Calculated properties

* hexagonal Eu9MgB20O41S2 (P63/m): PET-OMat, Reuss's bound at 300 K, on a structure that the potential relaxed and DFT didn't bulk modulus B 102 GPa
* fluorapatite (calcium fluoride phosphate): PBE0 bulk modulus B 88 GPa [lab value: bulk modulus 94 GPa (fluorapatite, mineral, ultrasonic)]
* chalcopyrite CuGaS2 (I-42d): rev-vdW-DF2 bulk modulus B 79 GPa [lab value: bulk modulus 96 GPa (chalcopyrite)]
* portlandite calcium hydroxide: RPBE bulk modulus B 14 GPa [lab value: bulk modulus 31.6 GPa (single crystal, Brillouin scattering)]
* monoclinic CaSnSiO5 (C2/c), using the r²SCAN-relaxed structure: AFQMC, under hydrostatic pressure (remark: in a supercell of 16 atoms, carried to the infinite crystal by the RPA) bulk modulus B 123 GPa
* BeAl2O4 (Pnma): DFT (LDA) bulk modulus B 238 GPa [lab value: bulk modulus 242 GPa (high-pressure X-ray diffraction)]
* rhombohedral Ca2N (dicalcium nitride) (R-3m): LDA, Reuss's bound, as under hydrostatic pressure bulk modulus B 36 GPa [lab value: bulk modulus 45 GPa (synchrotron powder XRD in a diamond-anvil cell at room temperature)]
* HfB2O5 (P21/c): vdW-DF3-opt2 bulk modulus B 232 GPa [lab value: bulk modulus 223 GPa (single crystal, synchrotron single-crystal X-ray diffraction in a diamond anvil cell)]
* O'3-sodium nickel oxide: PBE, Reuss's bound, as under hydrostatic pressure bulk modulus B 103 GPa [lab value: bulk modulus 119.6 GPa (monoclinic Jahn-Teller distorted layered, 290 K, high-pressure neutron powder diffraction)]
* monoclinic CuMnO2 (C2/m): r²SCANh bulk modulus B 133 GPa [lab value: bulk modulus 116 GPa (monoclinic distorted delafossite, powder, synchrotron XRD in diamond anvil cell)]
* CsCl-type ammonium chloride (P-43m): RPBE bulk modulus B 16 GPa [lab value: NH4Cl (solid, Pm-3m): bulk modulus 18.5 GPa (single crystal, 290 K, single-crystal elastic constants)]
* beta-gallium oxide (C2/m): DFT-PBE bulk modulus B 156 GPa [lab value: bulk modulus 202 GPa (β)]